At the vdW-DF-cx level, Ba3Lu4O9 (R32, no. 155) shows a calculated band gap of 3.19 eV. Experimentally, Ba3Lu4O9 (R3) has a band gap of 5.64 eV (powder, diffuse reflectance).
At the DFT-HSE06 level, Ba2Ca2SiGeS8 (Pm, no. 6) shows a calculated band gap of 3.57 eV.
At the r²SCAN0 level, AlNbO4 (Cmmm, no. 65) shows a calculated band gap of 4.13 eV.
According to DFT-HSE06, NbSe2 (P63/mmc) (on the lattice of CuSe2) has a calculated band gap of 0.00 eV. Experiment gives unstrained NbSe2 (P63/mmc) a band gap of 0 eV (a metal, no gap).
At the DFT (LDA) level, Zn2CdHgS3Se (Pm, no. 6) (under biaxial strain of +2.4% in the (001) plane, other dimensions fixed) shows a calculated band gap of 0.26 eV.
According to DFT-HSE06, CsCl-type TiCu has a calculated band gap of 0.00 eV.
According to DD-RSH-CAM, 4H-ZnS (P63mc, no. 186) (pressurized to 2.5 GPa) has a calculated band gap of 4.07 eV. In experiments on ZnS (4H, P63mc) at ambient pressure, the band gap is 3.85 eV.
According to evGW0@r²SCAN, Ga2SeTe2 (Cc) (-1% biaxial strain in the (010) plane) has a calculated band gap of 2.23 eV. Measurements on unstrained Ga2SeTe2 (defect zincblende, vacancies without long-range order, F-43m) find a band gap of 1.27 eV (optical transmission and reflectance).